First-principles data

We ran PBEsol, harmonic on Tb$_{2}$AgZn in P4/mmm and found that its mean force constant of Zn by PBEsol is 51 N/m.
We ran r²SCAN on Li$_{2}$CuSi$_{2}$ in I4$_{1}$/amd and found that its volume is 14 Å³/atom.
When ZnAl$_{3}$HfN$_{5}$ in P3m1 is calculated with r²SCAN, the net moment is 0.0 μB/atom.
As measured, BiSbO4 (C2/c) has a static permittivity of 19.3 (powder, microwave dielectric measurement). When kyawthuite (BiSbO4) in C2/c is calculated with HSE06, the static permittivity is 18.
When BiInSe2 in R-3m is calculated with r2SCAN+rVV10, the volume is 28 Å³/atom.
We ran r²SCAN on BiGaO$_{3}$ in Cm (remark: without LO-TO splitting) and found that its top optical phonon is 650 cm-1.
When Ho$_{2}$ZnTiO$_{6}$ in P2$_{1}$/c is calculated with GGA-PBEsol, the static permittivity is 49.
We ran HSE06 on BaSnSbH in R3m and found that its net moment is 0.0 μB/atom.
We ran DD-r2SCANH with spin-orbit coupling on ilmenite CdTiO$_{3}$ and found that its excess of the least direct gap over the band gap by DD-r2SCANH is 0.09 eV.
We ran a calculation of effective masses (r2SCAN on HSE06's structure, without spin-orbit coupling) on MgIn2S4 in Imma and found that its mean hole mass is 1.38 mₑ, its density-of-states mass of the electrons is 0.17 mₑ, its electron mass in the lightest direction is 0.15 mₑ, its electron mass in the heaviest direction is 0.20 mₑ, its electrons' distance to the next band at their edge is 0.48 eV and its density-of-states mass of the holes is 8.47 mₑ.
When CaBiO$_{2}$Cl in Cmcm is calculated with r²SCAN, the energy of formation is -2.2 eV/atom.
We ran derived from HSE06 and from the Bethe-Salpeter equation (on r2SCAN's bands) on zircon-type LuAsO$_{4}$ and found that its photon energy of the lowest singlet exciton, which lies its binding energy below the least direct gap in HSE06 is 5.31 eV.
We ran r²SCAN on Cs2CdPb4 in Imm2 and found that its electronic permittivity is 9.04.
When BiAsO$_{4}$ in P2$_{1}$/m is calculated with r2SCAN+D4, the static permittivity is 22.
We ran HSE06 on Li$_{2}$Pb$_{2}$Te$_{3}$ in P-3m1 and found that its computed band gap is 1.7 eV.
We ran HSE06 on Lu(SeO$_{3}$)F in P2$_{1}$/m and found that its computed band gap is 5.3 eV.
We ran HSE06 on CsHgCl in P4/nmm and found that its computed least direct gap is 1.97 eV, its density is 4.79 g/cm³ and its energy above competing phases is 76 meV/atom.
When Pb$_{3}$Ti$_{3}$O$_{6}$(BO$_{3}$)$_{2}$ in P31m is calculated with HSE06, on the structure from r2SCAN, of the electrons alone, at long wavelengths, the birefringence in HSE06 is 0.023 and the refractive index in HSE06 is 2.159.
We ran derived from strained cells' stresses (r2SCAN+rVV10) on AgScTe2 in R-3m (temperature: 600, bands: hse06, carriers: electrons, doping: 19) and found that its speed of longitudinal sound is 3.6 km/s.
Measurements on InSe (phase not stated) find a density of 5.55 g/cm³. We ran r2SCAN+rVV10 on InSe in Pnnm and found that its density is 6.12 g/cm³, its energy above competing phases is 16 meV/atom and its cohesive energy is 3.31 eV/atom.
When AgMgAuO4 in Imma (temperature: 300) is calculated with r²SCAN, the lattice thermal conductivity in its best direction at 300 K by the Boltzmann equation in r2SCAN is 28.43 W/(m K), the lattice thermal conductivity in r2SCAN at 300 K in the worst direction is 2.57 W/(m K), the ratio of the lattice thermal conductivity in r2SCAN at 300 K in the best direction to that in the worst is 11.1, the mean lattice thermal conductivity with one isotope of each element at 300 K by the Boltzmann equation in r2SCAN is 16.95 W/(m K), the mean width of the phonons, as a share of their frequency, in r2SCAN at 300 K is 1.5 % and the share of the lattice thermal conductivity that is tunnelling between modes at 300 K by the Boltzmann equation in r2SCAN is 2 %.
When NaLi$_{2}$PdH$_{3}$ in P4/mmm is calculated with GGA-PBEsol, the energy of formation is -0.4 eV/atom.
We ran r2SCAN+rVV10 on YNiAl$_{2}$ in Cmcm and found that its density is 4.76 g/cm³, its energy above competing phases is -39 meV/atom, its cohesive energy is 4.86 eV/atom and its states at Fermi level is 0.38 per eV per atom.
When MoCoB in Pnma is calculated with a learned potential, on slabs that it relaxed and DFT didn't, the mean surface energy of the equilibrium shape, from slabs that a learned potential relaxed and DFT didn't is 3.69 J/m², the share of the equilibrium shape on its main form of face, from slabs that a learned potential relaxed and DFT didn't is 28 %, the flatness of the equilibrium shape, from slabs that a learned potential relaxed and DFT didn't is 1.02, the elongation of the equilibrium shape, from slabs that a learned potential relaxed and DFT didn't is 1.01 and the sphericity of the equilibrium shape, from slabs that a learned potential relaxed and DFT didn't is 0.97.